r2SCAN+U gives CuCdO2 (P2/c, No. 13) a K0 of 144 GPa.
r2SCAN meta-GGA predicts that MnGe (P63/mmc, No. 194) has a K0 of 93 GPa. Experiment gives MnGe (cubic B20, P213) a bulk modulus of 106 GPa (powder, neutron diffraction under pressure).
r2SCAN+U+rVV10 gives MgMnSiO4 (Pnma, No. 62) a K0 of 133 GPa.
r2SCAN+D4 gives nevskite (BiSe) a K0 of 33 GPa.